DFT results

GGA-PBEsol run on Be2Mg2ZnO5 [Imm2] finished: volume = 9.6 Å³ per atom
rigid-ion Morse (force field) run on Al2O3 [R-3] finished: volume = 8.6 Å³ per atom [measured: Al2O3 (R-3c): volume 8.47 Å³/atom (diffraction)]
PET-OMat-S (machine-learned potential) run on CdMnTe2 [P-3m1] finished: volume = 26.8 Å³ per atom
LDA run on SnSiO4 [P21] finished: volume = 13.5 Å³ per atom